{"formula": "H2SCl2O4", "sg": "Cm", "xc": "r²SCAN+D4", "average volume per atom [Å³/atom]": 14.5}
{"formula": "tetragonal Sr₂MnHfO₆", "sg": "I4/m", "xc": "r²SCAN+U", "average volume per atom [Å³/atom]": 12.3}
{"formula": "hexagonal LiBaBr₃", "sg": "P6̄2c", "xc": "DFT-r2SCAN", "average volume per atom [Å³/atom]": 28.5}
{"formula": "LiLu5Ti2O12", "sg": "P21/c", "xc": "r²SCANh", "average volume per atom [Å³/atom]": 11.4}
{"formula": "cubic CsSrGaF₆", "sg": "F4̄3m", "xc": "DFT-PBE", "average volume per atom [Å³/atom]": 18.8}
{"formula": "tetragonal barium gadolinium niobate", "sg": "I4/m", "xc": "DFT-r2SCAN", "average volume per atom [Å³/atom]": 15.4, "lab value": "volume 15.33 Å³/atom (diffraction)"}
{"formula": "orthorhombic lanthanum tantalate", "xc": "DFT-PBE", "average volume per atom [Å³/atom]": 14.1, "lab value": "volume 13.61 Å³/atom (diffraction)"}
{"formula": "hexagonal KTl₂Ag₃S₃", "sg": "P6₃/mmc", "xc": "r²SCAN+rVV10", "average volume per atom [Å³/atom]": 23.7}
{"formula": "AlCr3S6", "sg": "Imm2", "xc": "DFT-r2SCAN", "average volume per atom [Å³/atom]": 18.5}
{"formula": "monoclinic BaPbLaFeO₆", "sg": "Pc", "xc": "r²SCAN+U", "average volume per atom [Å³/atom]": 13.9}
{"formula": "Sr2MnTiO6", "sg": "P4/mmm", "xc": "r²SCAN+U", "average volume per atom [Å³/atom]": 11.4}
{"formula": "rhombohedral KTlO₂", "sg": "R3̄m", "xc": "r²SCAN+rVV10", "average volume per atom [Å³/atom]": 15.5}
{"formula": "triclinic Cs₃CoFe₃O₈", "sg": "P1", "xc": "r²SCAN+U", "average volume per atom [Å³/atom]": 19.2}
{"formula": "monoclinic lithium metasilicate", "sg": "C2/m", "xc": "DFT-PBE", "average volume per atom [Å³/atom]": 7.8, "lab value": "Li2SiO3 (Cmc21): volume 9.84 Å³/atom (diffraction)"}
{"formula": "orthorhombic Ba₂InBSe₅", "sg": "Pmc2₁", "xc": "DFT-PBE", "average volume per atom [Å³/atom]": 30.8}
{"formula": "rhombohedral sodium bismuthate", "sg": "R3c", "xc": "DFT-r2SCAN", "average volume per atom [Å³/atom]": 13.2, "lab value": "NaBiO3 (R-3): volume 14.31 Å³/atom (diffraction)"}